We ran G0W0 from r2SCAN, with the vacuum from r2SCAN on Sr$_2$ZrO$_4$(101) surface (space group Pbam) and found that its E$_{vac}$ − E$_{CBM}$ (G_0W_0) is 0.15 eV and its G0W0 ionization potential of the most stable surface is 5.89 eV.

When SrMg$_2$Sb$_2$ (space group P$\bar{3}$m1) is calculated with derived from a search for surface states (r2SCAN), the surface band gap as a percentage of the bulk gap at the semi-local level is 100 %.

We ran r2SCAN on MgCdSeS (space group P3m1) and found that its shear elastic modulus is 17 GPa and its tensile modulus is 47 GPa.

When a neutral vacant Zn site (Va$_{Zn}$) in AgZn$_3$InS$_5$ (space group C222$_1$) is calculated with r2SCAN, the change in net magnetic moment per vacancy is 0.00 μ_B.

We ran r2SCAN on ScInSe$_2$(0001) surface (space group R$\bar{3}$m) (remark: may be polar) and found that its E$_{surf}$ is 0.5 J/m^2.

We ran the study of a defect in HSE06 (with r2SCAN+rVV10's lattice and size correction) on Ca-site La (La$_{Ca}$) in NaCa$_2$Cl$_5$ (space group Cmcm) and found that its E$_A$ − E$_{VBM}$ of the defect (HSE06) is 6.10 eV, its HSE06-calculated depth ΔE of the deepest defect level from the closer of E$_c$ and E$_v$ is 1.33 eV and its dopant donor level below the CBM (HSE06) is 1.33 eV.

When enargite-type copper(I) tetrathiophosphate is calculated with r2SCAN, the electron effective mass for density of states calculations is 1.92 m₀, the hole density-of-states effective mass is 1.38 m₀, the minimum energy separation to the next conduction band for states near the CBM is 0.00 eV, the electron effective mass in the lightest direction is 0.44 m₀, the m*$_e$ along the heaviest axis is 3.83 m₀ and the energy separation between the CBM and the opposite-spin conduction band edge is 0.00 eV.

We ran HSE06 on CuInSeS (space group Cc) and found that its calculated electronic band gap is 1.1 eV. In experiments on CuInSeS (alloy, I-42d), the band gap is 1.2 eV.